Calculations on the Ge(Sn) defect in SnGa4O7 (Pmn2_1) (substituted fraction x = 1/4) with HSE06 hybrid DFT yield a calculated widest gap near the Fermi level of 3.938 eV and a calculated gap between filled and empty levels of 3.938 eV. Calculations on the neutral v(Se) defect (next to 3 Ca, 2 Ge and 1 Sn) in Ca2SnGeSe4 (P2/m) (supercell size: 32 atoms) with HSE06 hybrid DFT yield a calculated widest gap near the Fermi level of 1.121 eV and a calculated gap between filled and empty levels of 1.121 eV. With MN12-SX, we obtain for the S(O) defect (site 3 of 4) in MgZn3O4 (Pmc2_1) (substituted fraction x = 1/16) a calculated widest gap near the Fermi level of 2.333 eV and a calculated gap between filled and empty levels of 2.333 eV. In experiments on Mg0.25Zn0.75O (alloy, wurtzite, P63mc), the band gap is 3.8 eV (film, 300 K, optical absorption). Calculations on a neutral Mg-on-Zn antisite (site 3 of 3) in MgZn5O6 (C2/m) (36-atom cell) with HSE06 hybrid DFT yield a calculated widest gap near the Fermi level of 3.256 eV and a calculated gap between filled and empty levels of 3.256 eV. Calculations on the Co(Mn) defect in Cs2MnF5 (P4/mmm) (substituted fraction x = 1/4) with PBEsol+U (remark: not the ground state; doubtful) yield a calculated widest gap near the Fermi level of 0.862 eV. Calculations on LuVO4 (C2/c) with SCAN yield a calculated widest gap near the Fermi level of 3.027 eV and a calculated gap between filled and empty levels of 3.027 eV. Experiment gives LuVO4 (I41/amd) a band gap of 3.87 eV (luminescence excitation spectra). Calculations on the neutral S(Se) defect in K2PbSSe (P-1) (supercell size: 30 atoms) with HSE06 hybrid DFT yield a calculated widest gap near the Fermi level of 1.750 eV and a calculated gap between filled and empty levels of 1.750 eV. Calculations on the Sb(As) defect in CaMgAsO4F (C2/c) (substituted fraction x = 1/4) with HSE06 hybrid DFT yield a calculated widest gap near the Fermi level of 5.640 eV and a calculated gap between filled and empty levels of 5.640 eV. With HSE06 hybrid DFT, we obtain for a two-dimensional crystal of LuScS2Br2 a calculated widest gap near the Fermi level of 3.417 eV and a calculated gap between filled and empty levels of 3.417 eV. Calculations on a neutral Se interstitial in MgZn4Se5 (I-4) (30-atom cell) with r2SCAN meta-GGA yield a calculated widest gap near the Fermi level of 2.043 eV and a calculated gap between filled and empty levels of 2.043 eV. With HSE06 hybrid DFT, we obtain for W2SSeTe2 (P3m1) a calculated widest gap near the Fermi level of 0.487 eV and a calculated gap between filled and empty levels of 0.487 eV. With r²SCAN50, we obtain for lead tetraborate (Pmn2_1) a calculated widest gap near the Fermi level of 8.649 eV and a calculated gap between filled and empty levels of 8.649 eV. With HSE06 hybrid DFT, we obtain for the neutral Se(S) defect (site 2 of 2) in Pb8S4Se3Te (P-1) (supercell size: 32 atoms) a calculated widest gap near the Fermi level of 0.834 eV and a calculated gap between filled and empty levels of 0.834 eV. With HSE06 hybrid DFT, we obtain for Y3Sc2InN6 (C2) a calculated widest gap near the Fermi level of 1.780 eV and a calculated gap between filled and empty levels of 1.780 eV. With HSE06 hybrid DFT, we obtain for In3Al2P5 (Cm) a calculated widest gap near the Fermi level of 2.178 eV and a calculated gap between filled and empty levels of 2.178 eV. As measured, In3Al2P5 (alloy, P63mc) has a band gap of 2.23 eV (nanostructure, 300 K, photoluminescence). Calculations on thallium molybdate (C2) with DD-PBE0 yield a calculated widest gap near the Fermi level of 4.728 eV and a calculated gap between filled and empty levels of 4.728 eV. With HSE06 hybrid DFT, we obtain for a neutral P vacancy in KNa2Au3P2 (R-3m) (32-atom cell) a calculated widest gap near the Fermi level of 0.780 eV and a calculated gap between filled and empty levels of 0.000 eV. With SCAN0, we obtain for ZnO (F-43m) a calculated widest gap near the Fermi level of 3.337 eV and a calculated gap between filled and empty levels of 3.337 eV. Experiment gives it a band gap of 3.27 eV (zinc blende). Calculations on Rb2B2Se7 (P-1) with DSH yield a calculated widest gap near the Fermi level of 3.716 eV and a calculated gap between filled and empty levels of 3.716 eV. With r²SCAN0, we obtain for MgV4O10 (P-1) (remark: doubtful) a calculated widest gap near the Fermi level of 3.895 eV. With HSE06 hybrid DFT, we obtain for the Ca(Sc) defect (next to 5 S and 1 Se) in Sc4S5Se (C2/m) (dopant: Ca, 4.17%) a calculated widest gap near the Fermi level of 0.947 eV and a calculated gap between filled and empty levels of 0.000 eV. Calculations on the Mg(Ca) defect in double perovskite Sr2CaMoO6 (substituted fraction x = 1/4) with r²SCAN+rVV10 yield a calculated widest gap near the Fermi level of 2.689 eV and a calculated gap between filled and empty levels of 2.689 eV. Measurements on undoped Sr2CaMoO6 (P21/c) find an optical gap of 2.7 eV (at room temperature, from the onset of optical absorption). Calculations on the neutral v(P) defect (site 3 of 4) in Al2PAs (P1) (supercell size: 32 atoms) with HSE06 hybrid DFT yield a calculated widest gap near the Fermi level of 0.701 eV and a calculated gap between filled and empty levels of 0.000 eV. Calculations on Cd5Se4Te (I-4) with r2SCAN meta-GGA yield a calculated widest gap near the Fermi level of 1.029 eV and a calculated gap between filled and empty levels of 1.029 eV. Measurements on CdSe0.8Te0.2 (alloy, P63mc) find a band gap of 1.56 eV (film, optical absorption). With r2SCAN meta-GGA, we obtain for Sb substituting for Zn in ilmenite-type ZnTiO3 (R-3) (1 in 8) a calculated widest gap near the Fermi level of 1.762 eV and a calculated gap between filled and empty levels of 0.000 eV. As measured, undoped ZnTiO3 (R-3) has a band gap of 3.06 eV. With HSE06 hybrid DFT, we obtain for CsRbBi2S4 (C2) a calculated widest gap near the Fermi level of 2.619 eV and a calculated gap between filled and empty levels of 2.619 eV. Calculations on Co substituting for Cu in CuBS2 (I-42d) (1 in 8) with DD-PBE0 (remark: doubtful: the run may have ended in a false, metastable or unconverged electronic or spin state) yield a calculated widest gap near the Fermi level of 1.040 eV and a calculated gap between filled and empty levels of 0.000 eV. Measurements on CuBS2 (I-42d) find an optical gap of 3.61 eV (at an unstated temperature, by diffuse reflectance, on a powder). With HSE06 hybrid DFT, we obtain for Ga2Al5N7 (C2/m) a calculated widest gap near the Fermi level of 4.416 eV and a calculated gap between filled and empty levels of 4.416 eV. With r2SCAN meta-GGA, we obtain for MgZnAl4O8 (R3m) a calculated widest gap near the Fermi level of 4.131 eV and a calculated gap between filled and empty levels of 4.131 eV. With DFT (PBEsol), we obtain for a neutral Al vacancy (site 3 of 3) in Al3PAs2 (C2) (48-atom cell) a calculated widest gap near the Fermi level of 0.868 eV and a calculated gap between filled and empty levels of 0.000 eV. With TASK, we obtain for the neutral v(Pd) defect in TiPdGe (F-43m) (supercell size: 48 atoms) a calculated widest gap near the Fermi level of 0.382 eV and a calculated gap between filled and empty levels of 0.382 eV. Calculations on a two-dimensional crystal of WMoVSe6 with HSEsol (remark: doubtful: the k-mesh, or the interpolation on it, may be too coarse) yield a calculated widest gap near the Fermi level of 0.987 eV and a calculated gap between filled and empty levels of 0.987 eV.